Computed values

With r2SCAN+D3(BJ)-ATM, we obtain for a (100) slab of scandium selenide Sc2Se [Pnma] (10.8 Å thick layer) a surface energy of 1.11 J m⁻².

With sX-LDA, we obtain for a film, in (001) orientation, of rubidium silver sulfide RbAgS3 (thickness ≈ 10 Å, indices referred to the ordered cell, Se substituted for the outermost S) a theoretical E_gap of 1.99 eV.

Calculations on a neutral H interstitial in CaPdSeO6 [P312] (27-atom cell) with DFT (PBEsol) yield a total spin magnetic moment of the cell of 1 Bohr magnetons and a maximum site-projected spin moment of 0.515 Bohr magnetons.

Calculations on Hg2TeBr3 [P21/c] with DD-RSH-CAM yield a theoretical largest energy gap near the Fermi level of 3.095 eV and a theoretical energy gap between occupied and unoccupied states of 3.095 eV. Experiment gives it a band gap of 2.03 eV (optical absorption edge).

Calculations on Cl substituting for Se (site 5 of 6) in Rb2ZnP2Se6 [P-1] (1 in 24) with PET-OMat-S (machine-learned potential) yield a substitutional energy of -0.54 eV.

Calculations on a two-dimensional crystal of YHBrI [P-3m1] (3L) with r2SCAN+rVV10 yield an electron band mass of 1.31 m₀.

Calculations on the (10-11) surface of Co2ZnSn4 [R-3m] (10.8 Å film) with rev-vdW-DF2 yield a density of electronic states g(E) within roughly 0.2 eV on either side of the Fermi level of 0.721 states/eV per atom.

With HSE06 hybrid DFT, we obtain for the (110) surface of PdNiCu [I4mm] (5.6 Å film) (remark: doubtful: the cells may be in different spin or electronic states, so their differences needn't come from the stated change) a net magnetization of 0.36 Bohr magnetons per atom.

With HSE06 hybrid DFT, we obtain for a (010) slab of magnesium beryllium selenide MgBeSe2 [Cm] (9.6 Å thick layer) a theoretical Eg^dir of 3.744 eV.

With r2SCAN meta-GGA, we obtain for V6Cr5In [Immm] a length of lattice vector a of 4.191 angstrom, a cell length b of 5.962 angstrom, a lattice parameter c of 12.45 angstrom, a volumetric mass density of 7.266 g cm⁻³, a mean NN distance of 2.484 angstrom and an average bond length from Cr to its 8 closest atoms of 2.544 angstrom.

With DFT (PBEsol), we obtain for ordered Cu2HgSiS2Te1.5Se0.5 [P1] a ΔE_mix vs. C2 Cu2HgSiS2Se2 and C2 Cu2HgSiS2Te2 of 6.040 meV atom⁻¹.

Calculations on a neutral O interstitial in Mg3Y3PdCuAl [P3] (27-atom cell, from the pure elements) with DFT (PBEsol) yield a ΔEf of -4.55 eV.

Calculations on the calcium copper fluoride CaCuF5 [C2/c] with HSE06 hybrid DFT (remark: not the ground state) yield a theoretical largest energy gap near the Fermi level of 4.683 eV, a theoretical energy gap between occupied and unoccupied states of 2.566 eV and a maximum site-projected spin moment of 1.343 Bohr magnetons.

With vdW-DF-C09, we obtain for intermetallic Sr2MgAu4In3 [C222] a density of electronic states g(E) within roughly 0.4 eV on either side of the Fermi level of 0.487 states/eV per atom.

With HSE06 hybrid DFT, we obtain for a Hf_{Ti} center in B19 TiAu [Pmma] (1 out of 16) a density of electronic states g(E) within roughly 0.4 eV on either side of the Fermi level of 0.529 states/eV per atom, a spin polarization ratio near the Fermi energy of -3.64 %, a total spin magnetic moment of the cell of 20.55 Bohr magnetons and a maximum site-projected spin moment of 1.228 Bohr magnetons.

Calculations on Bi4S2TeSeCl4 [Cm] with r2SCAN+D3(BJ) yield an electron band mass of 0.54 m₀.

Calculations on a neutral Mg interstitial in Mg2Cd2S3Se [Cm] (32-atom cell) with HSE06 hybrid DFT (remark: doubtful) yield a theoretical largest energy gap near the Fermi level of 1.189 eV.

Calculations on LaAuPH [P3m1] with DFT (PBEsol) yield a Voigt–Reuss–Hill shear modulus of 53.93 GPa, an isotropic Young's modulus in the Voigt–Reuss–Hill (VRH) scheme of 136.0 GPa, a c11 of 205.6 GPa, a c12 of 73.15 GPa, a c13 of 55.41 GPa and a c33 of 115.7 GPa.

Calculations on Rb3CrH6 [Fm-3m] with DD-r2SCANH yield a theoretical largest energy gap near the Fermi level of 6.012 eV, a theoretical energy gap between occupied and unoccupied states of 6.012 eV and a maximum site-projected spin moment of 3.125 Bohr magnetons.

Calculations on a (111) slab of sodium palladium hydride Na2PdH6 [Fm-3m] (4.2 Å thick layer) with r2SCAN meta-GGA yield an E_vac − E_CBM of 1.95 eV.

Calculations on a (001) slab of tantalum aluminum carbide Ta3Al2C [P4132] (5.3 Å thick layer) with WC (remark: doubtful: it includes the strain energy of another functional's geometry) yield a surface energy of 3.00 J m⁻².

With DFT (PBEsol), we obtain for ordered ZnS0.2Se0.4Te0.4(100) surface [I-4m2] (8.2 Å thick layer) an E_vac − E_CBM of 3.66 eV.

With HSE06 hybrid DFT, we obtain for H2CdO2 [Cm] a theoretical largest energy gap near the Fermi level of 3.429 eV and a theoretical energy gap between occupied and unoccupied states of 3.429 eV. Measurements on H2CdO2 (P-3m1) find a band gap of 4.45 eV (nanostructure, 40 nm, optical absorption).

Calculations on a neutral V_{In} center in calcium indium silicide Ca5InSi2 [Fmmm] (32-site supercell) with MS-B86bl yield a density of electronic states g(E) within roughly 0.4 eV on either side of the Fermi level of 0.499 states/eV per atom.

With MACE-MPA-0 (machine-learned potential), we obtain for ordered Hg0.2Zn0.8S0.2Te0.8(100) surface [Imm2] (4.3 Å thick layer) a surface energy of 0.14 J m⁻².

With HSE06 hybrid DFT, we obtain for the (110) surface of WMoSi2 [P4mm] (6.7 Å film) a theoretical E_gap of 0.00 eV.

Calculations on a (11-20) slab of sodium lithium lanthanum phosphide NaLi2LaP2 [P-3m1] (10.7 Å thick layer) with DFT (PBEsol) yield a valence band maximum below the vacuum level of 3.78 eV.

Calculations on YGaN2 [P3m1] with HSE06 hybrid DFT yield a theoretical Eg^dir of 2.343 eV.

With HSE06 hybrid DFT, we obtain for a (001) slab of indium iodide InI2 [Pnna] (11.0 Å thick layer) an E_vac − E_CBM of 3.67 eV.

With r2SCAN meta-GGA, we obtain for a neutral V_{Y} center (site 3 of 3) in yttrium selenide Y2Se3 [C2/m] (30-atom supercell, Y-rich conditions) a ΔEf of 8.12 eV.

With r2SCAN meta-GGA, we obtain for a neutral V_{O} center (next to 2 Ta) in ordered KTa0.75Nb0.25O3 [Im-3m] (relative to the pure elements, supercell of 40 atoms) a ΔEf of 6.33 eV.

With r2SCAN meta-GGA, we obtain for a neutral V_{Mg} center in ordered Mg0.5Zn0.5Sc [P4/mmm] (relative to the pure elements, supercell of 32 atoms) a ΔEf of 1.76 eV.